At the DFT-PBE level, Tl2CdSnTe4 (I-42m) shows a net moment of 0.00 μB/atom. At the DFT-r2SCAN level, EuOs$_{4}$B$_{4}$ (europium osmium boride) (P4$_{2}$/n, tetragonal) shows a volume of 12.7 Å³/atom. According to DFT-PBE, Cs2LiVS4 (Fddd) has a theoretical band gap of 1.55 eV. According to DFT-r2SCAN, Ca3La3Lu3Ir (P63/mmc) has an energy of formation of -0.15 eV/atom. At the DFT-r2SCAN level, Y$_{2}$ZnGe (yttrium zinc germanide) (Amm2, orthorhombic) shows a largest atomic moment of 0.16 μB, a magnetisation of 0.10 T, a size of the spin polarisation at Fermi level of 24 % and a lead of parallel spins over the best other order of 25 meV per magnetic atom. At the r2SCAN+rVV10 level, Ba2CuO2I2 (C2/m) shows a net moment of 0.00 μB/atom. According to DFT-r2SCAN, SrAlSiN3 (Cc) has a volume of 12.2 Å³/atom. According to DFT-r2SCAN, K$_{4}$MnOF$_{4}$ (R3m, rhombohedral) has a net moment of 0.00 μB/atom. At the DFT-r2SCAN level, SrCuGe$_{3}$ (strontium copper germanide) (I4mm, tetragonal) shows a net moment of 0.00 μB/atom. According to DFT-r2SCAN, KCa2N6 (I4/mmm) has a density of 2.69 g/cm³, an energy above competing phases of 70 meV/atom, a cohesive energy of 4.16 eV/atom and a states at Fermi level of 0.51 per eV per atom. At the DFT-r2SCAN level, Na$_{3}$OsO$_{4}$ (sodium osmium oxide) (Cmmm, orthorhombic) shows a theoretical band gap of 0.00 eV. At the r2SCAN+rVV10 level, RbAg$_{2}$NbS$_{4}$ (rubidium silver niobium sulfide) (Ama2, orthorhombic) shows a net moment of 0.00 μB/atom. At the r2SCAN+rVV10 level, Hg$_{2}$CdSe$_{3}$ (mercury cadmium selenide) (Imm2, orthorhombic) shows a bulk modulus of 53 GPa. According to DFT-HSE06, BaMgTaN$_{3}$ (barium magnesium tantalum nitride) (Imm2, orthorhombic) has a theoretical band gap of 1.93 eV. According to r2SCAN+rVV10, CuInGeSe$_{4}$ (I$\bar{4}$, tetragonal) has a bulk modulus of 40 GPa. At the DFT-r2SCAN level, the (102) surface of VMo3 (P4/mmm) shows a work function of 4.59 eV. According to DFT-r2SCAN, intermetallic LiYGa$_{4}$ (P$\bar{6}$m2, hexagonal) has an energy of formation of -0.57 eV/atom. At the r2SCAN+rVV10 level, Rb$_{2}$PtN$_{2}$ (rubidium platinum nitride) (Immm, orthorhombic) shows a net moment of 0.00 μB/atom. According to DFT-r2SCAN, Mn$_{3}$AgC (manganese silver carbide) (Pm$\bar{3}$m, cubic) has an energy of formation of -0.04 eV/atom. According to DFT-r2SCAN, intermetallic Mg$_{4}$Ni$_{3}$Zn$_{3}$ (P6$_{3}$/mmc, hexagonal) has a volume of 15.0 Å³/atom. According to DFT-PBE, ε-Fe$_{3}$Ge has a volume of 12.0 Å³/atom. Experimentally, Fe3Ge (P63/mmc) has a volume of 12.21 Å³/atom (diffraction). According to r2SCAN+rVV10, Rb5SbO4F2 (Amm2) has a shear modulus of 10 GPa and a Young's modulus of 27 GPa. At the DFT-r2SCAN level, YPdAgGe2 (I-4m2) shows a volume of 18.8 Å³/atom. According to DFT-r2SCAN, KMnBe$_{3}$As$_{3}$ (potassium manganese beryllium arsenide) (P4mm, tetragonal) has a largest atomic moment of 3.74 μB, a magnetisation of 0.00 T and a lead of parallel spins over the best other order of -443 meV per magnetic atom.